Simulation summary

Within TASK, Zr₂GeO₆ in I4₁/a, tetragonal is found to have a calculated VBM–CBM gap of 5.24 eV. Zn₃MgO₄ in R3m, rhombohedral was studied in HSE06, where its calculated VBM–CBM gap equals 2.86 eV. When Mg0.25Zn0.75O (alloy, wurtzite, P63mc) is measured, the band gap is 3.8 eV (film, 300 K, optical absorption). Within HSE06, Ac₂TeS₂ in P3̄m1, trigonal is found to have a calculated VBM–CBM gap of 3.09 eV. Al₂ScGdO₆ in Pmc2₁, orthorhombic was studied in HSE06, where its calculated VBM–CBM gap equals 6.25 eV. Within r2SCAN, VAsO₄ in P1̄, triclinic is found to have a calculated VBM–CBM gap of 3.09 eV. Bi₂Hf₃N₂ in R3̄m, rhombohedral was studied in r2SCAN+D4, where its calculated VBM–CBM gap equals 0.00 eV. KSbP₂S₆ in P2₁, monoclinic was studied in HSE06, where its calculated VBM–CBM gap equals 3.17 eV. Experiment gives it an optical gap of 2.9 eV (give or take 0.1, at room temperature, by diffuse reflectance, on a powder). TaYCaSrO₆ in P1̄, triclinic was studied in HSE06, where its calculated VBM–CBM gap equals 5.56 eV. Within HSE06, HfPd2 in P6222 is found to have a calculated VBM–CBM gap of 0.00 eV. Within HSE06, MgCdZn2Te4 in I-42m is found to have a calculated VBM–CBM gap of 2.24 eV. AlB2-type TiB2 in P6/mmm was studied in r2SCAN, where its calculated VBM–CBM gap equals 0.00 eV. In the lab, it shows a band gap of 0 eV (a metal, no gap). Ag5CdBeAl5Te12 in C2 was studied in HSEsol, where its calculated VBM–CBM gap equals 1.91 eV. NiCaSb₂ in I4̄2d, tetragonal was studied in HSE06+D3, where its calculated VBM–CBM gap equals 0.00 eV. Pt₇Sc in I4/mmm, tetragonal was studied in r2SCAN, where its calculated VBM–CBM gap equals 0.00 eV. hexagonal NbB₂ was studied in r2SCAN, where its calculated VBM–CBM gap equals 0.00 eV. As measured, it has a band gap of 0 eV (AlB2 type, a metal, no gap). Within r2SCAN, Ti4Co7Si4 in P-43m is found to have a calculated VBM–CBM gap of 0.00 eV.